First-principles data

TiIrNiZn (space group I-4m2) / DFT (r2SCAN) (remark: doubtful) / c-axis unscreened plasma energy 7.408 eV / ρ0λ along c 5.348 10⁻¹⁶ Ω m²
HfNbInAl (space group #99) / DFT (r2SCAN) (remark: doubtful) / c-axis unscreened plasma energy 3.373 eV / ρ0λ along c 28.45 10⁻¹⁶ Ω m²
VMoN (space group #129), on the lattice of TaMoN / DFT-PBEsol (remark: doubtful) / c-axis unscreened plasma energy 3.052 eV / ρ0λ along c 16.69 10⁻¹⁶ Ω m²
Sr2NiCuSb2 (space group #187) / DFT-PBEsol (remark: doubtful) / c-axis unscreened plasma energy 0.684 eV / ρ0λ along c 143.8 10⁻¹⁶ Ω m²
PdCoO2 delafossite / DFT (r2SCAN) (remark: doubtful: two programs disagree under PBEsol) / c-axis unscreened plasma energy 0.266 eV / ρ0λ along c 4624 10⁻¹⁶ Ω m² [experimental value: plasma energy 0.285 eV (single crystal, along c, 295 K, polarized reflectance)]
SrAuGe3 (space group #107), on the lattice of SrAuSn3 / DFT (r2SCAN) (remark: doubtful) / c-axis unscreened plasma energy 1.897 eV
CoGa2 (space group P4/mmm) / DFT-PBEsol / c-axis unscreened plasma energy 4.666 eV / ρ × λ (directional average) 9.096 10⁻¹⁶ Ω m² / ρλ perpendicular to the c-axis 7.451 10⁻¹⁶ Ω m² / ρ0λ along c 16.29 10⁻¹⁶ Ω m² / polycrystalline Poisson's ratio ν (Hill average) 0.272 / polycrystalline longitudinal sound velocity 5.535 km s⁻¹
Ga3NPAs (space group #156), at 10 GPa / DFT-PBEsol (remark: doubtful) / c-axis unscreened plasma energy 1.238 eV / ρ0λ along c 146.2 10⁻¹⁶ Ω m²